As measured, InAs (wurtzite, P63mc) has a band gap of 0.48 eV (nanostructure, 10 K, polarized photocurrent spectroscopy). PBE0 gives wurtzite InAs a computed smallest valence-to-conduction band gap at the same k-point of 0.771 eV.

DFT-HSE06 predicts that ordered AlP0.25As0.75 (Amm2, No. 38) (-1.6% biaxial strain in the (001) plane) has a computed smallest valence-to-conduction band gap at the same k-point of 2.199 eV.